First-principles data

crystal  symmetry  case  observed  theory  remark  result
L12 Fe3Ge  -  -  ordered moment 2.2 μB (for Fe, by magnetisation measurements)  HSE06  -  density of states within about 0.4 eV of the Fermi level 0.366 states/eV per atom; spin polarisation near the Fermi level -28.39 %; largest spin moment on one atom 3.004 μB
Fe3 Hf4 Mn1  P4/mmm  neutral point defect Hf_Mn, 32-atom host supercell  -  PBEsol  -  density of states within about 0.4 eV of the Fermi level 0.687 states/eV per atom; net spin moment of the cell 0.000 μB; largest spin moment on one atom 0.000 μB
Hf3NbS8  P-3m1  -  -  HSE06+D3(BJ)  -  density of states within about 0.4 eV of the Fermi level 0.165 states/eV per atom
Y2Ni4Ge3Si  P-4m2  neutral Ni vacancy (site 1 of 3), 30-atom cell  -  HSE06  -  density of states within about 0.4 eV of the Fermi level 0.385 states/eV per atom
C1 Si3 Sn1  Imm2  point defect Ga_C (next to 4 Sn), on 1 of 10 sublattice sites  -  PBEsol  -  density of states within about 0.4 eV of the Fermi level 0.115 states/eV per atom
Ge7 Ir5  I4mm  point defect Fe_Ir (5-fold site), on 1 of 15 sublattice sites  -  r2SCAN-L  -  density of states within about 0.4 eV of the Fermi level 0.416 states/eV per atom
Ge2 Nb1 Si1 Ti3 Zr2  Amm2  -  -  LAK  -  density of states within about 0.4 eV of the Fermi level 0.408 states/eV per atom
Ta2Si (ditantalum silicide)  I4/mcm  point defect Mg_Ta, on 1 of 16 sublattice sites  -  HSE06  -  density of states within about 0.4 eV of the Fermi level 0.419 states/eV per atom
Ga4 Nb1 Ti1 V4  P4/m  -  -  HSE06  -  density of states within about 0.4 eV of the Fermi level 0.502 states/eV per atom; energy of mixing from V2NbGa2 and V2TiGa2 in the P4/mbm structure -3.975 meV/atom
Ba1 La1 Te2  R-3m  point defect Se_Te, on 1 of 14 sublattice sites  -  r2SCAN  doubtful  density of states within about 0.4 eV of the Fermi level 0.489 states/eV per atom
ordered W0.5Mo1.5CuAl5  Cmmm  -  -  HSE06  -  density of states within about 0.4 eV of the Fermi level 0.077 states/eV per atom
Ni11 Si1 Y1  C2/m  neutral point defect N_i, 26-atom host supercell  -  HSE06  -  density of states within about 0.4 eV of the Fermi level 0.274 states/eV per atom; spin polarisation near the Fermi level -11.87 %; net spin moment of the cell 14.78 μB; largest spin moment on one atom 1.029 μB
Al3 Co1 Cu6  P3m1  point defect Li_Cu (site 5 of 6), dopant: Li, 4.17%  -  PBEsol  -  density of states within about 0.4 eV of the Fermi level 0.445 states/eV per atom; spin polarisation near the Fermi level -23.70 %; net spin moment of the cell 3.959 μB; largest spin moment on one atom 1.025 μB
MnPd3  P63/mmc  neutral C interstitial, 24-atom cell  -  r2SCAN  -  density of states within about 0.4 eV of the Fermi level 0.663 states/eV per atom; spin polarisation near the Fermi level -13.88 %; net spin moment of the cell 27.3 μB; largest spin moment on one atom 4.268 μB
In6 Mg1 Zr5  P-1  -  -  LDA  -  density of states within about 0.4 eV of the Fermi level 0.624 states/eV per atom
CaAg2Zn9  C2/m  neutral Zn vacancy (site 3 of 3), 36-atom cell  -  vdW-DF3-opt2  doubtful: a label or description may not fit the structure that was computed  density of states within about 0.4 eV of the Fermi level 0.274 states/eV per atom
C1 N1 Ta2  P-6m2  -  -  r2SCAN  -  density of states within about 0.4 eV of the Fermi level 0.496 states/eV per atom
Ga2 Mg1 Sr1 Zn1  I-4m2  point defect Cd_Ga, on 1 of 10 sublattice sites  -  r2SCAN+SOC  -  density of states within about 0.4 eV of the Fermi level 0.414 states/eV per atom
Ni1 Y8  P-62m  neutral point defect V_Y (13-fold site), 27-atom host supercell  -  PBEsol  -  density of states within about 0.4 eV of the Fermi level 1.297 states/eV per atom
Rh1 V8  I4/mmm  -  -  r2SCAN+rVV10  -  density of states within about 0.4 eV of the Fermi level 1.105 states/eV per atom
Ag2 Cu1  P4/nmm  point defect Pb_Ag (13-fold site), on 1 of 16 sublattice sites  -  HSE06  -  density of states within about 0.4 eV of the Fermi level 0.237 states/eV per atom
Al1 Mo1 V6  Amm2  -  -  HISS  -  density of states within about 0.4 eV of the Fermi level 0.627 states/eV per atom
HfZrCS  P-3m1  Se substituting for S, 1 in 8  -  PBEsol  -  density of states within about 0.4 eV of the Fermi level 0.209 states/eV per atom
ordered TaW0.5Mo0.5Se4  P3m1  point defect Sb_Ta (site 2 of 2), on 1 of 6 sublattice sites  -  rVV10  -  density of states within about 0.4 eV of the Fermi level 0.335 states/eV per atom
Ni1 Ru2 Sc3  P4/mmm  neutral point defect H_i, 24-atom host supercell  -  r2SCAN+SOC  -  density of states within about 0.4 eV of the Fermi level 0.432 states/eV per atom
Ag1 Nb1 Pd14  P4/mmm  point defect Fe_Pd (site 1 of 5), on 1 of 28 sublattice sites  -  r2SCAN  -  density of states within about 0.4 eV of the Fermi level 0.911 states/eV per atom; spin polarisation near the Fermi level -8.97 %; net spin moment of the cell 5.128 μB; largest spin moment on one atom 3.657 μB
Ag1 Ca1 Cu1 Y1  F-43m  neutral point defect Ag_Ca, 32-atom host supercell  -  r2SCAN  -  density of states within about 0.4 eV of the Fermi level 0.681 states/eV per atom
Ge3 Mo1 Zr4  I4/mcm  -  -  PBEsol  -  density of states within about 0.4 eV of the Fermi level 0.627 states/eV per atom; shear modulus (Hill average) 76.88 GPa; Young's modulus (Hill average) 197.4 GPa; elastic constant C11 284.4 GPa; elastic constant C12 112.3 GPa; elastic constant C13 74.47 GPa
Zr2NiGeSi  C2/m  -  -  BEEF-vdW  -  density of states within about 0.4 eV of the Fermi level 0.551 states/eV per atom
In3 Mg4  P6_3/m  point defect Ag_Mg (next to 9 In and 3 Mg), on 1 of 16 sublattice sites  -  PBEsol  -  density of states within about 0.4 eV of the Fermi level 0.397 states/eV per atom
Hf4BN2  Cmcm  S substituting for N, 1 in 12  -  HSE06  -  density of states within about 0.4 eV of the Fermi level 0.260 states/eV per atom
S1 Si1 Y2  I4_1/amd  -  -  HISS  -  density of states within about 0.4 eV of the Fermi level 0.123 states/eV per atom; shear modulus (Hill average) 58.37 GPa; Young's modulus (Hill average) 140.7 GPa; elastic constant C11 197.5 GPa; elastic constant C12 25.22 GPa; elastic constant C13 23.47 GPa